Simulation summary

CdHg₂ZnTe₄ (space group No. 160), in the MgHg₂ZnTe₄ lattice; HSE06; theoretical smallest valence-to-conduction band gap at the same k-point: 0.732 eV
chalcopyrite CuGaTe₂ (space group No. 122), +1.5% [100] uniaxial strain; HSE06; theoretical smallest valence-to-conduction band gap at the same k-point: 1.292 eV; directional harmonic mean hole mass ⟨1/mh*⟩⁻¹: 0.212 m0; strain energy per atom: 0.934 meV per atom; uniaxial normal stress (compression negative): 0.728 GPa; vs experiment: CuGaTe2 (I-42d): hole mass = 0.65 m_e (powder, doped, 300 K, density-of-states mass from measured Seebeck and Hall data); unstrained CuGaTe2 (chalcopyrite, I-42d): band gap = 1.24 eV (direct)
ZnSe (space group No. 186), -0.8% [112̄0] uniaxial strain; HSE06; theoretical smallest valence-to-conduction band gap at the same k-point: 2.494 eV; vs experiment: unstrained ZnSe (cubic, F-43m): band gap = 2.8 eV
SOF₂ (space group No. 14), 1 GPa; DD-PBE0; theoretical smallest valence-to-conduction band gap at the same k-point: 9.385 eV
PbSnBeSe₃ (space group No. 107); r²SCAN+SOC (remark: doubtful: the gap is so narrow that the bands may be crossed or inverted); theoretical smallest valence-to-conduction band gap at the same k-point: 0.566 eV
La₂SiO₅ (space group No. 15), (001) in-plane biaxial strain of +1.5%; HSE06; theoretical smallest valence-to-conduction band gap at the same k-point: 5.556 eV; directional harmonic mean hole mass ⟨1/mh*⟩⁻¹: 1.977 m0
HfZrGeO₆ (space group No. 107); r²SCAN+rVV10; theoretical smallest valence-to-conduction band gap at the same k-point: 0.903 eV
FrK₂AgAu₂P₂ (space group No. 12); PBEsol; theoretical smallest valence-to-conduction band gap at the same k-point: 0.677 eV